SevenNet-0+D3(BJ) (machine-learned potential) predicts that hexagonal Al2SeS in P-6m2 has an enthalpy of formation of -0.78 eV/atom.

DFT (PBEsol) predicts that orthorhombic BST50 in Pmm2 has an average volume per atom of 12.3 Å³/atom.

DFT (PBE) predicts that Li4Br3Cl in Pm-3m (+2.25% shear strain between [001] and [110]) has an electron effective mass m* of 0.38 m0.

DFT (PBEsol) predicts that trigonal HgCdZnSe3 in P3m1 has a lowest ω_opt(Γ) (< 0 if imaginary) of 23.66 cm^-1.

DFT (LDA) predicts that hcp copper in P63/mmc (-1% biaxial strain in the (0001) plane) has an average volume per atom of 10.8 Å³/atom. Measurements on unstrained Cu (Fm-3m) find a volume of 11.83 Å³/atom (diffraction).

PET-OMat-S (machine-learned potential) gives Co2CuAl3 in C2/m (-2.4% biaxial strain in the (001) plane) an energy relative to the unstrained structure of 11.44 meV/atom and an avg. in-plane stress (+ = tension) of -6.173 GPa.

CHGNet 0.3.0 (machine-learned potential) predicts that wurtzite zinc oxide in P63mc has a C44 of 30.16 GPa, a Poisson's ratio (Voigt–Reuss–Hill average) of 0.376, a v_L (polycrystal) of 5.506 km s⁻¹, a S-wave velocity of the polycrystalline material of 2.451 km s⁻¹ and a Debye temperature from elastic wave velocities of 355.7 K. Measurements on it find a C44 of 42.5 GPa (hexagonal (6mm), single crystal), a Poisson's ratio of 0.348 (ceramic, 298 K, 1.8% porosity), a longitudinal speed of sound of 6400 m/s (hexagonal, point group 6mm, single crystal, extensional mode), a transverse speed of sound of 2.803 km/s (zincite, polycrystal, 298 K, 99% dense, ultrasonic interferometry) and a Debye temperature of 416 K.

optB86b-vdW predicts that monoclinic ZrHf3S6Se2 in Pm (+4.5% biaxial strain in the (001) plane, other dimensions held) has a direction-averaged hole mass m_h (harmonic mean) of 0.725 m0.

DFT (PBE) predicts that orthorhombic CoBC12P in Ima2 has a total magnetic moment per atom of 0.00 μB per atom.

PW91 gives rhombohedral Sn2NaAs2 in R-3m (+2.4% uniaxial strain along [1-100], other dimensions held) an electronic density of states near the Fermi level (within about 0.2 eV) of 0.350 states/eV per atom, an energy relative to the unstrained structure of 3.221 meV/atom and a σ_uniaxial (tensile > 0) of 1.474 GPa.

DFT (LDA) gives wurtzite GaP in P63mc (-2.4% uniaxial strain along [0001]) a computed minimum direct energy gap of 0.972 eV. When GaP (P63mc) is measured, the band gap is 2.19 eV (nanostructure, film, 10 K, photoluminescence excitation).

DFT (r2SCAN) predicts that trigonal AlGa3Sb4 in P3m1 has a lowest ω_opt(Γ) (< 0 if imaginary) of 40.14 cm^-1.

PET-OMAD-S (machine-learned potential) gives SnSi5 in Imm2 (remark: without LO-TO splitting) an ω_max(Γ) of 487 cm^-1.

vdW-DF2 gives fcc gold a C44 of 25.53 GPa, a Poisson's ratio (Voigt–Reuss–Hill average) of 0.425, a v_L (polycrystal) of 2.826 km s⁻¹, a S-wave velocity of the polycrystalline material of 1.018 km s⁻¹ and a Debye temperature from elastic wave velocities of 125.9 K. Experiment gives it a C44 of 42 GPa (fcc), a Poisson's ratio of 0.42 (fcc, as drawn), a longitudinal speed of sound of 3280 m/s (fcc, 293 K), a transverse speed of sound of 1.2 km/s (polycrystal, 295 K) and a Debye temperature of 162 K (calorimetric, limit T to 0 K).

HSEsol predicts that C40 chromium disilicide (+2.4% uniaxial strain along [0001]) has a computed VBM–CBM gap of 1.40 eV. In the lab, unstrained CrSi2 (P6222) shows a band gap of 0.3 eV (300 K).

MS2 gives tetragonal ZnHgSiTe4 in I-4 (remark: doubtful) a direction-averaged hole mass m_h (harmonic mean) of 0.253 m0.

DFT (PBEsol) predicts that rhombohedral GaAu5 in R32 has an electronic density of states near the Fermi level (within about 0.2 eV) of 0.329 states/eV per atom.

DFT (r2SCAN) predicts that tetragonal AgInSi2O6 in I-42m (at 4 GPa) has an average volume per atom of 9.0 Å³/atom.

DFT (PBEsol) gives tetragonal NiRu5Ta2Ti2 in P4mm (-2.4% uniaxial strain along [100]) a computed VBM–CBM gap of 0.00 eV.

PBE+D3(BJ) predicts that monoclinic ZrHfSe4 in C2/m has an average Zr-site bond length (6 nearest neighbors) of 2.682 Å.

DFT (PBE) gives tetragonal NbFePb2O6 in P4/mmm (+2% uniaxial strain along [001]) (remark: not the ground state) a unit-cell parameter a of 3.969 Å, a length of lattice vector c of 8.367 Å, a ρ_calc of 8.306 g/cm3, a mean distance to the closest neighbouring atom of 2.132 Å, a minimum first-shell distance around Fe of 1.984 Å and a largest Fe–ligand distance in the first coordination shell of 2.174 Å. When unstrained PbNb0.5Fe0.5O3 (alloy, rhombohedral perovskite, R3m) is measured, the density is 8.47 g/cm³ (ceramic, 298 K, X-ray density, X-ray diffraction).

DFT (PBEsol) gives cubic hafnium carbide in Fm-3m (on the lattice of TiC) (remark: without LO-TO splitting) an ω_max(Γ) of 661 cm^-1.

PET-OMat-S+D3(BJ) (machine-learned potential) gives trigonal Al3In3PAs5 in P3m1 a modulus of rigidity (Hill average) of 30.72 GPa, a VRH-averaged elastic modulus E of 79.36 GPa, a C11 of 109.2 GPa, a C12 of 42.44 GPa, a C13 of 36.58 GPa and a C33 of 122.6 GPa.

rigid-ion Morse (force field) predicts that TiSn3O8 in Immm (-1.5% uniaxial strain along [100]) has an energy relative to the unstrained structure of 3.023 meV/atom and a σ_uniaxial (tensile > 0) of -5.611 GPa.